{"formula": "ordered AlP0.25As0.75", "sg": "Pmm2", "case": "under -2.4% of biaxial strain in the (001) plane", "xc": "GGA-PBEsol", "a-axis lattice constant [Å]": 3.889, "length of lattice vector b [Å]": 7.780, "unit-cell parameter c [Å]": 5.756}
{"formula": "In5P3As2", "sg": "Imm2", "case": "Zn substituting for In (next to 3 As and 1 P), 20% Zn", "xc": "GGA-PBE", "a-axis lattice constant [Å]": 4.180, "length of lattice vector b [Å]": 21.09, "unit-cell parameter c [Å]": 5.939, "doped-site bond distance d_avg, averaged over the 4 nearest neighbours [Å]": 2.467, "change in average atomic volume [%]": -4.803}
{"formula": "Ta2PdS6", "sg": "C2/m", "xc": "PBE+D3(BJ)", "a-axis lattice constant [Å]": 11.59, "length of lattice vector b [Å]": 3.245, "unit-cell parameter c [Å]": 9.840, "ρ [g/cm3]": 6.533, "average nearest-neighbour interatomic distance [Å]": 2.400, "conventional unit-cell parameter β [°]": 114.8, "measured": "a = 11.787, b = 3.272, c = 9.971 Å (diffraction, on the paper's own axes)"}
{"formula": "ordered Sc0.8In0.2N", "sg": "R-3m", "case": "O_N (site 2 of 3), 20% O", "xc": "r²SCAN", "a-axis lattice constant [Å]": 3.211, "unit-cell parameter c [Å]": 39.11, "doped-site bond distance d_avg, averaged over the 6 nearest neighbours [Å]": 2.290, "change in average atomic volume [%]": -0.627}
{"formula": "ordered In0.5Ga0.5Se", "sg": "P3m1", "xc": "PBE+D3(BJ)", "a-axis lattice constant [Å]": 3.897, "unit-cell parameter c [Å]": 16.29, "ρ [g/cm3]": 5.310, "average nearest-neighbour interatomic distance [Å]": 2.572, "avg. interlayer spacing [Å]": 8.143}
{"formula": "YI3", "sg": "R-3", "xc": "PBE+D3(BJ)", "a-axis lattice constant [Å]": 7.433, "unit-cell parameter c [Å]": 20.66, "ρ [g/cm3]": 4.733, "average nearest-neighbour interatomic distance [Å]": 3.018, "average bond length from Y to its 6 closest atoms [Å]": 3.018, "measured": "a = 7.503, c = 20.81 Å (trigonal), density 4.62 g/cm³ (trigonal)"}
{"formula": "TiSi", "sg": "Cmmm", "case": "Hf_Ti, 1 in 16", "xc": "GGA-PBEsol", "a-axis lattice constant [Å]": 3.626, "length of lattice vector b [Å]": 4.162, "unit-cell parameter c [Å]": 3.793, "doped-site bond distance d_avg, averaged over the 12 nearest neighbours [Å]": 2.790, "change in average atomic volume [%]": 1.369}
{"formula": "perovskite Ti3AlC", "xc": "r²SCAN", "a-axis lattice constant [Å]": 4.170, "measured": "a = 4.156 Å (powder)"}
{"formula": "ordered Hf0.5Zr0.5Si", "sg": "Pmc21", "xc": "GGA-PBEsol", "a-axis lattice constant [Å]": 3.765, "length of lattice vector b [Å]": 5.240, "unit-cell parameter c [Å]": 6.888, "ρ [g/cm3]": 7.965, "average nearest-neighbour interatomic distance [Å]": 2.578, "minimum distance between any two atoms [Å]": 2.454}
{"formula": "ordered Y3In0.5Al0.5N4", "sg": "C2/m", "case": "C_N (site 3 of 4), 12.5% C", "xc": "GGA-PBEsol", "a-axis lattice constant [Å]": 21.71, "length of lattice vector b [Å]": 3.386, "unit-cell parameter c [Å]": 5.907, "doped-site bond distance d_avg, averaged over the 6 nearest neighbours [Å]": 2.364, "change in average atomic volume [%]": 1.212}
{"formula": "4H-SnS2", "sg": "P63mc", "xc": "PBE+D3(BJ)", "a-axis lattice constant [Å]": 3.666, "unit-cell parameter c [Å]": 11.64, "ρ [g/cm3]": 4.483, "average nearest-neighbour interatomic distance [Å]": 2.582, "avg. interlayer spacing [Å]": 5.818, "measured": "a = 3.647, c = 11.811 Å (4-layer polytype); SnS2 (hexagonal, P-3m1): density 4.5 g/cm³"}
{"formula": "chalcopyrite MgGeP2", "case": "Al_Ge, 1 in 8", "xc": "r²SCAN", "a-axis lattice constant [Å]": 5.767, "unit-cell parameter c [Å]": 10.60, "doped-site bond distance d_avg, averaged over the 4 nearest neighbours [Å]": 2.353, "change in average atomic volume [%]": 0.194}
{"formula": "CuGaI4", "sg": "I-4", "case": "Ni_Cu, 1 in 5", "xc": "GGA-PBEsol", "a-axis lattice constant [Å]": 6.183, "unit-cell parameter c [Å]": 11.15, "doped-site bond distance d_avg, averaged over the 4 nearest neighbours [Å]": 2.522, "change in average atomic volume [%]": -0.039}
{"formula": "ordered GaSb0.5As0.5", "sg": "P-4m2", "xc": "GGA-PBEsol", "a-axis lattice constant [Å]": 4.173, "unit-cell parameter c [Å]": 11.74}
{"formula": "PbSn4SeTe4", "sg": "I4/mmm", "case": "Sb_Te (next to 6 Sn), 25% Sb", "xc": "GGA-PBEsol", "a-axis lattice constant [Å]": 4.366, "unit-cell parameter c [Å]": 31.41, "doped-site bond distance d_avg, averaged over the 6 nearest neighbours [Å]": 3.081, "change in average atomic volume [%]": -1.978}
{"formula": "Fe3InC", "sg": "Pm-3m", "xc": "GGA-PBEsol", "a-axis lattice constant [Å]": 3.814, "ρ [g/cm3]": 8.811, "average nearest-neighbour interatomic distance [Å]": 2.065, "average bond length from In to its 12 closest atoms [Å]": 2.697}
{"formula": "ordered HfSnS3.5Te0.5", "sg": "Cm", "case": "Zr_Hf, 1 in 4", "xc": "r²SCAN", "a-axis lattice constant [Å]": 12.88, "length of lattice vector b [Å]": 7.502, "unit-cell parameter c [Å]": 7.384, "doped-site bond distance d_avg, averaged over the 5 nearest neighbours [Å]": 2.575, "change in average atomic volume [%]": 0.340}
{"formula": "ReAg2Cl6", "sg": "R-3", "case": "Cd_Ag, 12.5% Cd", "xc": "rev-vdW-DF2", "a-axis lattice constant [Å]": 6.501, "unit-cell parameter c [Å]": 16.79, "doped-site bond distance d_avg, averaged over the 3 nearest neighbours [Å]": 2.584, "change in average atomic volume [%]": 0.047}
{"formula": "Ca3AsCl3", "sg": "Pm-3m", "xc": "r²SCAN", "a-axis lattice constant [Å]": 5.750, "measured": "a = 5.76 Å"}
{"formula": "ε-Au3In", "xc": "GGA-PBEsol", "a-axis lattice constant [Å]": 4.706, "length of lattice vector b [Å]": 5.911, "unit-cell parameter c [Å]": 5.144, "ρ [g/cm3]": 16.38, "average nearest-neighbour interatomic distance [Å]": 2.905, "minimum distance between any two atoms [Å]": 2.902, "measured": "a = 4.746, b = 5.864, c = 5.168 Å (diffraction, on the paper's own axes)"}
{"formula": "HfTiS4", "sg": "P-3m1", "case": "As substituting for S (next to 3 Ti), 1 in 16", "xc": "PBE+D3(BJ)", "a-axis lattice constant [Å]": 3.496, "unit-cell parameter c [Å]": 11.16, "doped-site bond distance d_avg, averaged over the 3 nearest neighbours [Å]": 2.573, "change in average atomic volume [%]": -0.812}
{"formula": "NaGeTaO5", "sg": "C2/c", "xc": "GGA-PBEsol", "a-axis lattice constant [Å]": 6.871, "length of lattice vector b [Å]": 8.934, "unit-cell parameter c [Å]": 7.436, "measured": "a = 6.834, b = 8.903, c = 7.389 Å (diffraction structure determination, on the paper's own axes)"}
{"formula": "LuTiN2", "sg": "P4/mmm", "xc": "GGA-PBEsol", "a-axis lattice constant [Å]": 3.165, "unit-cell parameter c [Å]": 4.440}
{"formula": "18R-ZnS", "case": "Cu_Zn (site 6 of 6), 5.56% Cu", "xc": "GGA-PBEsol", "a-axis lattice constant [Å]": 3.778, "unit-cell parameter c [Å]": 55.67, "doped-site bond distance d_avg, averaged over the 4 nearest neighbours [Å]": 2.267, "change in average atomic volume [%]": -0.766}